Computed values

crystal, space group, observed, functional, calculated bandgap [eV]
Bi₉Sb₄As₃, R-3m, -, r²SCAN+rVV10, 0.00
Hg₃FeO₆, P-1, -, hybrid DFT (HSE06), 2.13
Ba2MoO5, P212121, -, DD-RSH-CAM with spin-orbit coupling, 5.24
hexagonal GaTe, P63/mmc, "GaTe (P63/mmc): smallest direct gap 1.45 eV (film, optical transmission)", HSE06+D3, 0.58